Simulation summary

We ran r2SCAN+D3(BJ)-ATM on BiSb3SeTe5 in R3m and found that its V/N is 33 Å³/atom.
We ran HSE06 hybrid DFT on In2TiLa5N2 in I4/mmm, #139 (remark: without LO-TO splitting) and found that its top zone-centre optical mode is 512 cm⁻¹.
When SrCu2O2 in I41/amd (+1% uniaxial strain along [001]) is calculated with PBEsol+D3, the calculated bandgap energy is 1.6 eV. Experiment gives unstrained SrCu2O2 (I41/amd) a band gap of 3.3 eV.
When InAgAu4 in C2/m, #12 is calculated with OFR2, the mean density of states in a window of roughly ±0.2 eV centred on EF is 0.308 states/eV per atom.
We ran HISS on InGaAs2O8 in Immm and found that its conduction-band effective mass is 0.29 m_e.
When AuAlS2 in P2/c is calculated with N12, the ΔHf is -0.6 eV per atom.
When Cd3STe2 in Imm2 (-2% biaxial strain in the (001) plane) is calculated with HSE06 hybrid DFT, the a-axis length is 4.389 Å, the b is 13.20 Å, the c-axis lattice parameter is 6.481 Å, the crystallographic density Dx is 5.526 g/cm3, the mean nearest-neighbour (NN) spacing is 2.641 Å and the minimum first-shell distance around Te is 2.810 Å.
We ran PBE0-1/3 on GaIn4P2Sb3 in R3m, #160 ((0001) biaxial strain, ε = +1.6%) and found that its calculated bandgap energy is 1.0 eV.
When SnNa2O3 in C2/c, #15 is calculated with r2SCAN meta-GGA, the V/N is 15 Å³/atom.
When LiNa2AsSe4 in I-4, #82 is calculated with MS2 (remark: doubtful: it includes the strain energy of another functional's geometry), the ΔHf is -0.8 eV per atom.
When VTi3C4 in Cmmm is calculated with PET-OMat-S (machine-learned potential), the bulk modulus K is 256 GPa.
We ran DFT (PBEsol) on HgTi in P4/nmm, #129 (remark: without LO-TO splitting) and found that its top zone-centre optical mode is 251 cm⁻¹.
When NOClF4 in I4cm is calculated with DFT-LDA, the V/N is 12 Å³/atom.
When GaHf2N in P63/mmc, #194 (+1.5% [1-100] uniaxial strain) is calculated with HISS, the calculated bandgap energy is 0.0 eV.
We ran DFT (PBEsol) on GaIrNb in P-62m, #189 and found that its mean density of states in a window of roughly ±0.2 eV centred on EF is 0.377 states/eV per atom, its isotropic shear modulus μ (Hill approximation) is 105.3 GPa, its Young's modulus (Voigt–Reuss–Hill average) is 274.5 GPa, its single-crystal elastic constant C11 is 401.3 GPa, its single-crystal elastic constant C12 is 191.9 GPa and its single-crystal elastic constant C13 is 138.8 GPa.
We ran DFT (PBEsol) on Ga2Ag6Ca3Sr in R3m, #160 and found that its lowest q = 0 optical phonon frequency ν_opt (minus sign if imaginary) is 56.00 cm⁻¹.
When Cr3Si-type PtTi3 ((111) biaxial strain, ε = +1%) is calculated with PET-OMAD-S (machine-learned potential), the V/N is 16 Å³/atom. When unstrained PtTi3 (Pm-3n) is measured, the volume is 15.91 Å³/atom (diffraction).
When Al3AgZr4 in Pmmm, #47 is calculated with DFT (PBEsol), the lowest q = 0 optical phonon frequency ν_opt (minus sign if imaginary) is 75.50 cm⁻¹, the electron-phonon coupling strength λ is 0.462 and the electronic MFP λe (T = 300 K) is 4.284 nm.
We ran DFT (PBEsol) on CdPbSSe in P3m1, #156 and found that its hole effective mass (harmonic mean over directions) is 0.703 m_e, its isotropic shear modulus μ (Hill approximation) is 16.32 GPa, its Young's modulus (Voigt–Reuss–Hill average) is 44.06 GPa, its single-crystal elastic constant C11 is 75.77 GPa and its single-crystal elastic constant C12 is 34.22 GPa.
When GaAl2N3 in P-3m1, #164 is calculated with PBEsol0, the calculated smallest direct gap is 5.961 eV. Experiment gives GaAl2N3 (alloy, P63mc) a band gap of 4.87 eV (film, optical transmittance and reflectance).
When InGe2Sb in I-42d is calculated with DFT (PBEsol), the V/N is 29 Å³/atom.
When cubic Heusler GaNi2Mn is calculated with r2SCAN+rVV10, the net magnetic moment μ is 1.2 μB/atom. In the lab, it shows a saturation moment per atom of 1.04 μB.
We ran HSE06 hybrid DFT on KBr2 in C2/m, #12 ((100) biaxial strain, ε = +4.5%) and found that its V/N is 44 Å³/atom.
We ran r2SCAN meta-GGA on Ni4Pt2PdCoGe2Si2 in I4mm, #107 and found that its crystallographic density Dx is 10.83 g/cm3, its mean nearest-neighbour (NN) spacing is 2.320 Å, its a-axis length is 4.991 Å, its c-axis lattice parameter is 12.21 Å, its mean nearest-neighbour (NN) distance of palladium for a coordination number of 13 is 2.803 Å and its mean nearest-neighbour (NN) distance of cobalt for a coordination number of 13 is 2.793 Å.
We ran PET-OMAD-S (machine-learned potential) on MgCs2GeTe4 in I-42m, #121 and found that its V/N is 37 Å³/atom.
We ran GW (G0W0@HSE06) on GaPOS3 in P1 (+2.4% uniaxial strain along [001], other dimensions held) and found that its calculated bandgap energy is 5.2 eV.
When Ti3HfGe2C6 in P3m1, #156 (constrained to the HfTi3Si2C6 lattice) is calculated with vdW-DF, the calculated bandgap energy is 0.9 eV.
When InLa in Cmcm, #63 is calculated with DFT (PBEsol), the mean density of states in a window of roughly ±0.2 eV centred on EF is 1.259 states/eV per atom, the mean carrier speed at the Fermi energy is 1.989 10⁵ m/s, the Drude plasma energy ħω_p averaged over directions is 2.302 eV and the mean ρ0 × λ over crystal directions is 26.93 10⁻¹⁶ Ω m².
We ran r2SCAN meta-GGA on Fe2CuAgO4 in P-6m2, #187 (remark: doubtful: it relaxed to a cell whose proportions differ from the given one's by over 8%; without LO-TO splitting) and found that its top zone-centre optical mode is 703 cm⁻¹.
We ran DFT (PBEsol) on SnRaCl5F in Cm, #8 and found that its isotropic shear modulus μ (Hill approximation) is 8.01 GPa, its Young's modulus (Voigt–Reuss–Hill average) is 21.18 GPa, its frequency of the highest optical mode at Γ in the computed cell is 472.6 cm⁻¹, its Poisson's ratio from the Hill-averaged bulk and shear moduli is 0.323, its longitudinal sound velocity vl (polycrystalline) is 2.686 km/s and its isotropic aggregate VS is 1.375 km/s.
When 1T-VSe2 ((0001) biaxial strain, ε = +1.6%) is calculated with r2SCAN+D3(BJ), the calculated bandgap energy is 0.0 eV.
We ran DFT-LDA on AuPd in R-3m, #166 and found that its calculated bandgap energy is 0.0 eV.